When SnS2 (R-3m) (at 4 GPa) is calculated with DFT-r2SCAN, the effective mass of electrons is 0.38 m0. When C26H12S8 (P-1) (at 2 GPa) is calculated with DD-r2SCANH, the calculated bandgap energy is 2.29 eV. When CaTiPb2O6 (F-43m) is calculated with DFT-HSE06, the lowest photon energy hν with α ≥ 10 μm⁻¹ is 4.655 eV, the reflectivity R(λ = 589 nm) is 15.32 %, the refractive index n (λ = 589 nm) is 2.286, the imaginary part of the refractive index at 589 nm is 0.000, the refractive index n (λ = 193 nm) is 2.062 and the imaginary part of the refractive index at 193 nm is 1.801. When Na2CuSbS4 (Amm2) ((001)-plane biaxial strain: -1.5%) is calculated with DFT-PBEsol, the V/N is 24.6 A^3/atom. We ran DFT-r2SCAN on AgC2N3 (Pnma) (at 2 GPa) and found that its V/N is 13.2 A^3/atom. In experiments on AgC2N3 (Pnma) at ambient pressure, the volume is 14.53 Å³/atom (diffraction). When TiCu6Al5 (Cmmm) is calculated with DFT-PBEsol, the V/N is 13.1 A^3/atom. We ran DFT-r2SCAN on Y2RePt3Si4 (P-4m2) ((001)-plane biaxial strain: +1.5%) and found that its cell length a is 4.232 Å, its c is 9.689 Å, its calculated density is 10.16 g/cm³, its average distance from each atom to its closest neighbor is 2.579 Å, its shortest bond length from Re to its first coordination sphere is 2.449 Å and its longest center-to-vertex distance in the Re coordination polyhedron is 2.449 Å. We ran DFT-r2SCAN on LaIrAs (I41md) and found that its cell length a is 4.220 Å, its c is 14.94 Å, its calculated density is 10.14 g/cm³, its average distance from each atom to its closest neighbor is 2.710 Å, its shortest bond length from La to its first coordination sphere is 3.208 Å and its longest center-to-vertex distance in the La coordination polyhedron is 3.314 Å.